Calculated properties

We ran r²SCAN on the (100) face of Pt2Al intermetallic in No. 62 (Al termination above Pt) and found that its tensile surface stress averaged over directions is 1.3 N/m.
We ran r2SCAN with HSE06 band edges on Ge on P's site in AlSiP in P3m1 (site 1c at 2/3 1/3 0.42) and found that its emission width at 300 K (electron capture at charge 0) is 0.22 eV.
We ran HSE on the (211) surface of cubic ZnIn2S4 in Fd-3m (ending in half a plane of InS2 over ZnInS2, from the bulk band edges) and found that its ionization energy is 7.77 eV.
Experimentally, HO8P2RbZn2 (P-1) has a volume of 14.92 Å³/atom (298 K, diffraction). When HO8P2RbZn2 in No. 2 is calculated with r²SCAN, the volume is 14.8 Å³/atom.
We ran r2SCAN+rVV10 on NdTe3 (neodymium telluride) in No. 63 (remark: 4f levels left out) and found that its calculated band gap is 0.00 eV.
We ran HSE on NbS2 (niobium sulfide) in No. 1 (layer: kind 3 of 3) and found that its calculated layer band gap is 0.69 eV.
When Cr in an interstitial position in monoclinic O2Zr is calculated with r2SCAN with HSE06 band edges (remark: further charges may be stable), the transition level above valence band (+5/+4) is 0.41 eV, the transition level below conduction band (+5/+4) is 4.80 eV, the transition level above valence band (+4/+3) is 1.12 eV, the transition level below conduction band (+4/+3) is 4.08 eV, the transition level above valence band (+3/+2) is 2.37 eV and the transition level below conduction band (+3/+2) is 2.84 eV.
When a Ca interstitial in Ca2PdO4 (calcium palladium oxide) in No. 55 is calculated with HSE (remark: further charges may be stable), the transition level above valence band (+2/0) is 0.93 eV and the transition level below conduction band (+2/0) is 1.51 eV.
When a neutral Nb monovacancy in NaNbCl6 (sodium niobium chloride) in No. 14 (Nb-rich) is calculated with r2SCAN+rVV10, the formation energy is 10.20 eV.
When the (110) face of Sr3CoRuO6 (strontium cobalt ruthenium oxide) in No. 15 (Sr termination above O and O, from the bulk band edges) is calculated with r2SCAN+U, the ionization energy is 2.75 eV.
When the (111) surface of Fe2VSn in Fm-3m (ending in half a plane of Sn over Fe) is calculated with r²SCAN, the work function is 4.47 eV.
When the (11-20) face of Na3Ca3InP4 (sodium calcium indium phosphide) in No. 186 (Na (out of NaCa) termination above P, Ca (out of NaCa) and NaCaInP2) is calculated with r²SCAN, the surface energy is 0.54 J/m2.